Computed values

## Ba2BeN2 in I4/mmm, -1.5% uniaxial deformation along [100]
DFT (PBEsol) results
volume: 20 Å³/atom

## Hg5SeTe4 in I-4m2, using the Cd5SeTe4 cell parameters
r2SCAN+D3(BJ)+SOC results
calculated band gap: 0.0 eV

## Rb3TeH in Pm-3m
WC results
volume: 33 Å³/atom

## Cu2AgAl3O6 in C2/m
PET-OMAD-S (machine-learned potential) results
bulk modulus: 172 GPa

## TaPt in Cmcm
HSE06 hybrid DFT results
density of states within about 0.2 eV of the Fermi level: 0.508 states/eV per atom
mean Fermi velocity: 4.300 10⁵ m/s

## Na2In2TeSe3 in C2
HSE06 hybrid DFT results
formation energy: -0.9 eV/atom

## HfGe2 in P6222
SevenNet-0 (machine-learned potential) results
lowest optical phonon at the zone centre (negative if imaginary): 63.63 cm⁻¹

## Hg5Se4Te in R3m, -2.4% uniaxial deformation along [0001]
r2SCAN meta-GGA results
remark: without LO-TO splitting
highest zone-center phonon frequency: 175 cm-1

## Ba2Mg2P2O in I4/mmm
MACE-MPA-0 (machine-learned potential) results
lowest optical phonon at the zone centre (negative if imaginary): 74.14 cm⁻¹

## half-Heusler HfRhSb
SevenNet-l3i5+D3(BJ) (machine-learned potential) results
volume: 20 Å³/atom

## Ti6Mn3TlIn2 in Cmmm
PET-OMat-S (machine-learned potential) results
lowest optical phonon at the zone centre (negative if imaginary): 75.34 cm⁻¹

## Mg3HgTe4 in P-43m
DFT (PBEsol) results
remark: doubtful: two programs disagree under PBEsol
mean lattice thermal conductivity at 300 K: 2.251 W/(m K)

## ZnRhF6 in R-3
HISS results
volume: 13 Å³/atom

## PdS in P42/mmc
WC results
volume: 19 Å³/atom
experiment: PdS (P42/m): volume 17.08 Å³/atom (diffraction)

## Ba2CuAu in P63/mmc
vdW-DF3-opt2 results
volume: 37 Å³/atom

## MnZn3Te4 in P-42m, -1.6% biaxial strain in the (110) plane
r2SCAN meta-GGA results
net magnetic moment: 0.0 μB/atom

## PtInF6 in C2/m
r2SCAN meta-GGA results
remark: doubtful: it includes the strain energy of another functional's geometry
formation energy: -1.9 eV/atom

## BaMgCuAs2 in I-4m2
OFR2 results
volume: 22 Å³/atom

## BaSrMgIn in F-43m
DFT (PBEsol) results
remark: without LO-TO splitting
highest zone-center phonon frequency: 152 cm-1

## YZr3Al8 in P3m1
DFT (PBEsol) results
formation energy: -0.5 eV/atom

## RaMgBiH in P3m1
PET-MAD-S 1.6 (machine-learned potential) results
formation energy: -0.7 eV/atom

## Cd2Be2STe3 in P3m1
r2SCAN meta-GGA results
hole mass (harmonic mean over directions): 0.344 m_e

## CdPb2S3 in Immm, +0.8% (001) biaxial strain
DFT (PBEsol) results
volume: 24 Å³/atom

## NbAl3 in P4/mmm
WC results
volume: 16 Å³/atom